Simulation summary

Calculations on Ag2HgGeSe3S (Cm) with r2SCAN+rVV10 yield a calculated Eg^dir of 0.30 eV and a calculated Eg (with SOC) of 0.28 eV.

Calculations on CdF4 (C2/m, no. 12) with DFT-HSE06 yield a calculated Eg^dir of 5.26 eV and a calculated Eg (with SOC) of 5.17 eV.

With DFT-HSE06, we obtain for Tl8HgO4 (C2/m, no. 12) a calculated Eg^dir of 0.76 eV and a calculated Eg (with SOC) of 0.00 eV.

Calculations on Cu2NiSnSe4 (C2, no. 5) with DFT-HSE06 yield a calculated Eg^dir of 0.64 eV. When Cu2NiSnSe4 (I-4) is measured, the band gap is 1.1 eV (powder, diffuse reflectance).